First-principles data

GaAl2AsSb2 in Imm2 | DFT (r2SCAN) | V/N: 27.1 Å3/atom
AlB7P8 in Imm2 | DFT (LDA) | V/N: 16.3 Å3/atom
A15 Nb3Ga, +3% axial strain in the [001] direction | DFT (PBE) | V/N: 17.5 Å3/atom; vs experiment: unstrained Nb3Ga (Pm-3n): volume 17.21 Å³/atom (diffraction)
β-cristobalite SiO2 in Fd-3m, (110) biaxial strain, ε = +1% | BKS (force field) | V/N: 17.1 Å3/atom; vs experiment: unstrained SiO2 (Fd-3m): volume 15.04 Å³/atom (diffraction)
HfTiVN3 in I4mm, (001) biaxial strain, ε = -1.2% | DFT (r2SCAN) | V/N: 9.9 Å3/atom
Ag3Bi2SbS6 in P-3m1, at 6 GPa | DFT (PBE) | V/N: 20.5 Å3/atom
ThHf2O6 in C2/m | MACE-MPA-0 (machine-learned potential) | V/N: 14.9 Å3/atom
ordered Ge0.25Si0.75 in Cm, -2% axial strain in the [001] direction | GFN1-xTB (tight binding) | V/N: 24.0 Å3/atom
Ge2Sb2Se5 in Cm | DFT (LDA) | V/N: 24.6 Å3/atom
LiCu4PBi2 in P4/mmm | DFT (PBEsol) | V/N: 20.7 Å3/atom
IrCu in P-6m2 | PET-OMat-S (machine-learned potential) | V/N: 13.5 Å3/atom
IrCoNi2Si4 in Pm, -1.5% biaxial strain in the (001) plane | DFT (PBE) | V/N: 12.6 Å3/atom
Zr2GeSiO8 in I-4 | MACE-MPA-0 (machine-learned potential) | V/N: 10.6 Å3/atom
Ag3Bi in Pm-3m | DFT (LDA) | V/N: 19.0 Å3/atom
FeCo2 in P-6m2, at 4 GPa | EAM (force field) | V/N: 11.0 Å3/atom
Eu3AsBr3 in I4132 | PBE+U | V/N: 35.8 Å3/atom
Ti2MoN3 in P-3m1, at 20 GPa | DFT (PBEsol) | V/N: 8.9 Å3/atom
ZrSiO4 in Cmmm, at 3 GPa | DFT (PBEsol) | V/N: 10.2 Å3/atom; vs experiment: ZrSiO4 (I41/amd) at ambient pressure: volume 10.99 Å³/atom (diffraction)
TaC in P6_3mc | DFT (PBE) | V/N: 14.1 Å3/atom; vs experiment: TaC (Fm-3m): volume 11.04 Å³/atom (diffraction)
In3GaAs4 in Pmmm, at 3 GPa | PET-MAD-S 1.6 (machine-learned potential) (remark: doubtful: it relaxed to a cell whose proportions differ from the given one's by over 8%) | V/N: 21.4 Å3/atom
Co5Ni2SiGe3 in P-6m2 | DFT (PBEsol) | V/N: 11.6 Å3/atom
kesterite Cu2ZnGeTe4, (001) biaxial strain, ε = -1.6% | DFT (r2SCAN) | V/N: 26.8 Å3/atom
ZrWN2 in R-3m | DFT (PBE) | V/N: 11.1 Å3/atom
Rb2AgSbCl6 in Fm-3m, +2.4% biaxial strain in the (111) plane | DFT (r2SCAN) | V/N: 30.4 Å3/atom